Calculated properties

According to Boltzmann equation in PET-MAD, on a structure that the potential relaxed and DFT didn't, rhombohedral Na2BaW2O8 in R-3 (temperature: 300) has an average fractional linewidth Γ/ω at T = 300 K from the phonon BTE with an ML potential of 11.34 %.
According to Boltzmann equation in PET-MAD, on a structure that the potential relaxed and DFT didn't, rhombohedral Cs6CdTl6Pb6 in R-3 (temperature: 300) has a mean lattice thermal conductivity κL at 300 K (BTE, machine learning potential) of 0.19 W m⁻¹ K⁻¹, a lattice thermal conductivity along the most conductive direction at 300 K from the Boltzmann transport equation with a machine-learned potential of 0.20 W m⁻¹ K⁻¹, a phonon thermal conductivity κph in the direction where it is lowest, from the Boltzmann equation with an ML potential at 300 K of 0.19 W m⁻¹ K⁻¹, a ratio of largest to smallest principal lattice thermal conductivity at 300 K from the phonon Boltzmann equation with a machine-learnt potential of 1.05, an isotopically pure mean κL at 300 K (MLIP, BTE) of 0.19 W m⁻¹ K⁻¹ and an average fractional linewidth Γ/ω at T = 300 K from the phonon BTE with an ML potential of 7.14 %.
At the Boltzmann equation in r²SCAN level, monoclinic Cs3SrBiZrTe3 in P21 shows a relative coherence contribution to the lattice thermal conductivity at 300 K (r2SCAN) of 36 %, a κL,max/κL,min at 300 K (r2SCAN, BTE) of 1.05, a smallest eigenvalue of the κL tensor at 300 K (r2SCAN-BTE) of 0.27 W m⁻¹ K⁻¹, a mean fractional phonon linewidth ⟨Γ/ω⟩ at T = 300 K from r²SCAN of 5.5 % and a lattice thermal conductivity (κxx + κyy + κzz)/3 at 300 K (r2SCAN, BTE) of 0.28 W m⁻¹ K⁻¹.
At the Boltzmann equation in the hybrid HSE06 level, 3C-GaP (temperature: 300) shows an average lattice thermal conductivity at 300 K (HSE06) of 106.8 W m⁻¹ K⁻¹, a lattice contribution to the thermal conductivity at 300 K, minimized over direction (Boltzmann equation, HSE06 hybrid functional) of 106.84 W m⁻¹ K⁻¹, a κL anisotropy (max/min) at 300 K from the HSE06 phonon BTE of 1.00, an average fractional linewidth Γ/ω at T = 300 K from the HSE06 phonon BTE of 0.56 % and a relative coherence contribution to the lattice thermal conductivity at 300 K (BTE, HSE06) of 0.38 %. Experimentally, it has a thermal conductivity of 110 W/(m K) (298 K, undoped).
At the r²SCANh level, SrBe(CN2)2 in I4/mcm shows a magnetic moment of 0.00 μ_B/atom.
According to Meep, on r²SCAN with the gap of HSE06, tetragonal ordered In0.25Ga0.75Sb in I-42m has an ER of the wire-grid polarizer (WGP) at 365 nm of 37.7 dB and a wire-grid transmittance T at λ = 365 nm of 60 %.
At the DFT (r2SCAN) level, trigonal MgGeTeO6 in P312 (temperature: 300, grain: 20) shows a largest principal value of the r2SCAN BTE lattice thermal conductivity tensor at 300 K of 15.86 W m⁻¹ K⁻¹, an average lattice thermal conductivity κL at 300 K without isotope scattering (Boltzmann transport equation, r2SCAN) of 13.28 W m⁻¹ K⁻¹, a four-phonon scattering rate of heat-carrying phonons normalized to their total rate at 300 K (Boltzmann equation, r2SCAN functional) of 3.9 %, a MFP below which phonons contribute 50% of κ_lat at 300 K (r²SCAN, BTE) of 42.1 nm, a κph,a (300 K, r2SCAN BTE) of 15.86 W m⁻¹ K⁻¹ and a r2SCAN lattice thermal conductivity κL in the b direction at 300 K from the phonon Boltzmann equation of 15.86 W m⁻¹ K⁻¹.
According to r²SCANh, of the electrons alone, at long wavelengths, orthorhombic NaTiOF3 in Cmc21 has a birefringence Δn of 0.317 and a refractive index (RI) of 1.654.
According to a learned potential, on a structure that the potential relaxed and DFT didn't, Ba2Sc2Sb3 in R-3m has a volume of the MLFF-optimized structure without DFT optimization of 35.27 Å³ per atom, a formation energy from a machine-learning potential on its own relaxed structure without DFT relaxation of -0.911 eV per atom and a ΔE_MLIP vs. competing phases (MLIP-relaxed, not DFT-relaxed) of 222 meV/atom.
According to a fit to the RPA's screening (on r²SCAN's bands), tetragonal BeAl2SiAs4 in I-4 has an inverse screening length μ of 1.21 Å⁻¹.
According to DFT (r2SCAN), monoclinic RbBiSb in C2/m has a formation energy of -0.38 eV per atom.
At the HSE06, on the structure from r²SCAN+rVV10 level, BSb in F-43m shows an electronic contribution to the relative permittivity at the HSE06 level of 10.20.
At the hybrid DFT (HSE06) level, trigonal Li2ScMgSnSb in P3m1 shows a mass per unit volume of 4.29 g/cm3 and an energy relative to the most stable decomposition products of 50 meV/atom.
According to optB86b-vdW, trigonal Si(SO4)2 in P-3 has a formation energy of -1.60 eV per atom.
At the DFT (r2SCAN) level, tetragonal Ba2ZnN2 in I4/mmm shows a V/N of 22.5 Å³ per atom. In experiments on it, the volume is 22.51 Å³/atom (diffraction).
At the DFT (r2SCAN) level, trigonal KV6S8 in P-3 shows a site magnetic moment (max.) of 1.85 μ_B, a net magnetization of 0.00 T and an E(lowest non-FM order) − E(FM) of -158.9 meV per magnetic atom.